Comparing methods with experiment: Néel temperature

cubic perovskite KMnF3. Calculations give 88 K with r2SCAN+U fit to orders, Monte Carlo and 87 K with r2SCAN+U. In the lab it is 88 K (approximate value), 88.3 K (single crystal, magnetic torsion), 89 K (single crystal, grown from KCl melt, magnetic susceptibility) and 87 K (perovskite).

CuMnVO4 (Cmcm). Calculations give 20 K with r2SCAN+U. In the lab it is 20 K (for Mn, roughly, of the Mn moments, by magnetic susceptibility and heat capacity).

tetragonal PbVO3. Calculations give 26 K with r2SCAN+U. In the lab it is 45 K (ceramic) and 43 K (tetragonal perovskite, two-dimensional antiferromagnetic order).

LiGe2VO6 (P21/c). Calculations give 19 K with r2SCAN+U. Measurements give 24.4 K (by nuclear magnetic resonance, on a single crystal).

CdCl2-type NiCl2. Calculations give 39 K with r2SCAN+U+rVV10 fit to orders, Monte Carlo and 40 K with r2SCAN+U+rVV10. Experiment gives 49.6 K and 52 K (heat capacity maximum).

β-NaFeO2. Calculations give 923 K with r2SCAN. In the lab it is 723 K (β, orthorhombic).

CdI2-type TiCl2 (P-3m1). Calculations give 19 K with r2SCAN+U+rVV10. In the lab it is 103.15 K, 85 K and 100 K (approximate).

LaFeO3 perovskite (Pnma). Calculations give 663 K with r2SCAN, 612 K with r2SCAN+U fit to orders, Monte Carlo and 557 K with HSE06 fit to orders, Monte Carlo, by the fit to orders in HSE06. Measurements give 738 K (orthorhombic distorted perovskite, canted antiferromagnet, printed as Curie temperature), 750 K (approximate) and 740 K (orthoferrite, canted antiferromagnet, printed as Tc).

CrF3 (R-3c). Calculations give 23 K with r2SCAN+U fit to orders, Monte Carlo and 23 K with r2SCAN+U. Measurements give 69.8 K (VF3 type, canted antiferromagnet).

double perovskite Sr2CoTeO6. Calculations give 16 K with r2SCAN+U. Experiment gives 15 K (on a powder).

Rb2MnF4 (I4/mmm). Calculations give 33 K with r2SCAN+U fit to orders, Monte Carlo and 33 K with r2SCAN+U. In the lab it is 38.5 K.

CoTeO3 (Pnma). Calculations give 28 K with r2SCAN+U. Experiment gives 78 K (from the magnetic susceptibility).